Simulation summary

DFT-r2SCAN gives YTc2 in Fd-3m an incompressibility of 176 GPa.
DFT-r2SCAN gives the (10-11) facet of rhombohedral cobalt aluminum oxide CoAl<sub>7</sub>O<sub>12</sub> in R-3 (NM calculation) an ionization potential (IP) of 5.82 eV.
r2SCAN+rVV10 gives rhombohedral cesium barium copper phosphide CsBa<sub>3</sub>Cu<sub>3</sub>P<sub>3</sub> in R3m a ρ<sub>calc</sub> of 4.88 g/cm3, a cohesion energy of 3.76 eV atom⁻¹ and a density of states at the Fermi level of 0.312 per eV per atom.
DFT-HSE06 predicts that monoclinic thallium gold sulfide TlAuS<sub>2</sub> in C2/m has a theoretical minimum direct energy gap of 0.81 eV, a theoretical energy gap including spin-orbit interaction of 0.34 eV, a ρ<sub>calc</sub> of 6.77 g/cm3 and a formation energy ΔE<sub>cp</sub> relative to the most competing phases of 61 meV per atom.
derived from HSE06, and from the study of self-trapping (r2SCAN, with the carrier's self-interaction removed), with any spin-orbit correction predicts that triclinic Na<sub>4</sub>BeGaGe<sub>4</sub>O<sub>12</sub>(OH) in P1 has a theoretical band gap (including any spin-orbit correction) minus the self-trapped hole level depth of 1.98 eV.
DFT-HSE06 gives rhombohedral cesium palladium telluride CsPd<sub>2</sub>Te<sub>3</sub> in R-3m a theoretical E<sub>g</sub> of 0.65 eV.
r2SCAN+rVV10 predicts that K47Mg8Hg2I63 in Pmm2 has a ρ<sub>calc</sub> of 3.24 g/cm3, a formation energy ΔE<sub>cp</sub> relative to the most competing phases of 46 meV per atom and a cohesion energy of 2.78 eV atom⁻¹.
DFT-r2SCAN predicts that orthorhombic TaZnGaAl intermetallic in Pmmm has a ρ<sub>calc</sub> of 9.38 g/cm3, a formation energy ΔE<sub>cp</sub> relative to the most competing phases of 121 meV per atom, a cohesion energy of 4.12 eV atom⁻¹ and a density of states at the Fermi level of 0.37 per eV per atom.
DFT-HSE06 gives tetragonal Li<sub>16</sub>BaLa<sub>7</sub>Al<sub>7</sub>SiO<sub>32</sub> in I-4 a V/N of 11.3 A^3/atom.
DFT-r2SCAN predicts that tetragonal GdAg<sub>8</sub>Hg<sub>16</sub>Ga<sub>7</sub>S<sub>32</sub> in P-42m has a shear modulus μ of 15 GPa and an elastic modulus of 43 GPa.
DFT-r2SCAN predicts that Li3PO4 in I-42m has an average surface energy of the equilibrium crystal shape of 0.95 J/m2, a Wulff area ratio A<sub>hkl</sub>/A<sub>total</sub> for the dominant form of 52 %, a flatness of the equilibrium crystal shape of 1, an elongation of the Wulff shape of 1.12, a sphericity (Wulff construction) of 0.93 and an E<sub>f</sub> of a 5 nm nanoparticle of -2.496 eV atom⁻¹.
DFT-r2SCAN predicts that trigonal tungsten platinum carbide W<sub>2</sub>Pt<sub>2</sub>C in P-3m1 has an incompressibility of 272 GPa.
DFT-r2SCAN predicts that the (530) facet of orthorhombic LaCo<sub>2</sub>Al<sub>3</sub> intermetallic in Cmcm has a specific surface energy of 1.66 J/m2.
r2SCAN+rVV10 predicts that trigonal gadolinium monoxide (GdO) in P-3m1 has an incompressibility of 98 GPa.
DFT-r2SCAN gives SnSiS4 in I-4 a hydrogenic acceptor binding energy of 263.9 meV, an a<sub>B</sub>* of a hydrogen-like acceptor of 3.6 Å and a total (electronic + ionic) dielectric constant ε<sub>0</sub> for screening of a point charge of 8.0.
r2SCAN+rVV10 predicts that orthorhombic tantalum disulfide (TaS<sub>2</sub>) in Pmma has a V/N of 20.4 A^3/atom. Experiment gives TaS2 (Fmm2) a volume of 35.06 Å³/atom (diffraction).
DFT-r2SCAN predicts that monoclinic aluminum chromate (Al<sub>2</sub>Cr<sub>3</sub>O<sub>12</sub>) in P2<sub>1</sub>/c has a net magnetic moment μ of 0.00 μB per atom.
r2SCAN+rVV10 predicts that cubic potassium sodium tin oxide KNaSn<sub>2</sub>O<sub>3</sub> in P2<sub>1</sub>3 has a V/N of 18.3 A^3/atom.
DFT-r2SCAN gives Pd6SiSb in Pmc21 a shear modulus μ of 23 GPa and an elastic modulus of 64 GPa.
DFT-HSE06 gives monoclinic potassium thiogallate (KGaS<sub>2</sub>) in C2/c a theoretical E<sub>g</sub> of 3.78 eV.
DFT-r2SCAN gives the (0001) facet of hexagonal calcium lanthanum nitride Ca<sub>3</sub>LaN<sub>3</sub> in P6<sub>3</sub>/mmc a specific surface energy of 0.97 J/m2.
r2SCAN+rVV10 predicts that rhombohedral Sr<sub>2</sub>Cd<sub>2</sub>As<sub>2</sub>S in R-3m has a shear modulus μ of 33 GPa and an elastic modulus of 83 GPa.
DFT-r2SCAN predicts that trigonal copper beryllium aluminum oxide CuBe<sub>3</sub>AlO<sub>5</sub> in P3m1 has a net magnetic moment μ of 0.00 μB per atom.
DFT-HSE06 predicts that monoclinic Cs<sub>8</sub>(SH)<sub>4</sub>(SeH)<sub>3</sub>F in Pm has a theoretical E<sub>g</sub> of 4.35 eV.
DFT-HSE06 gives tetragonal cadmium beryllium telluride CdBeTe<sub>2</sub> in I-42d a hole Fermi surface complexity factor (HSE06) of 1.2, a smallest principal hole effective mass (HSE06) of 0.46 m₀, a m<sub>h</sub>* in the heaviest direction (HSE06) of 0.51 m₀, a smallest HSE06-calculated vertical energy distance from the hole band to the next band near the VB edge of 0.00 eV, an assured hole complexity factor calculated with the HSE06 hybrid functional of 1.2 and an assured valence-band density of states effective mass at the HSE06 level of 0.57 m₀.
DFT-r2SCAN gives orthorhombic hafnium iridium germanide HfIrGe in Pnma a net magnetic moment μ of 0.00 μB per atom.
DFT-r2SCAN gives orthorhombic cesium copper vanadium selenide CsCu<sub>2</sub>VSe<sub>4</sub> in Ama2 a V/N of 26.9 A^3/atom.
DFT-r2SCAN predicts that the (0001) facet of trigonal Ni<sub>43</sub>Au<sub>14</sub>Al<sub>2</sub> intermetallic in P-3 (slab: large) has a ΔE_O* (r2SCAN) of 2.81 eV, an E<sub>ads</sub> of OOH (r2SCAN) of 4.45 eV and an atomic oxygen adsorption energy minus OOH adsorption energy from the r²SCAN meta-GGA of -1.64 eV.
DFT-r2SCAN gives orthorhombic titanium nitride Ti<sub>16</sub>N<sub>19</sub> in Pmm2 (NM calculation) a ρ<sub>calc</sub> of 4.38 g/cm3, a cohesion energy of 6.45 eV atom⁻¹ and a density of states at the Fermi level of 0.353 per eV per atom.
r2SCAN+rVV10 gives tetragonal KGa<sub>2</sub>AsS<sub>2</sub> in P-4m2 an incompressibility of 49 GPa.
r2SCAN+rVV10 predicts that hexagonal barium titanium tin sulfide Ba<sub>3</sub>TiSnS<sub>7</sub> in P6<sub>3</sub> has a ΔH<sub>f</sub> of -1.80 eV atom⁻¹.
DFT-r2SCAN gives rhombohedral lithium silver chloride LiAgCl<sub>2</sub> in R-3m a ρ<sub>calc</sub> of 4.01 g/cm3, a formation energy ΔE<sub>cp</sub> relative to the most competing phases of 20 meV per atom and a cohesion energy of 3.08 eV atom⁻¹.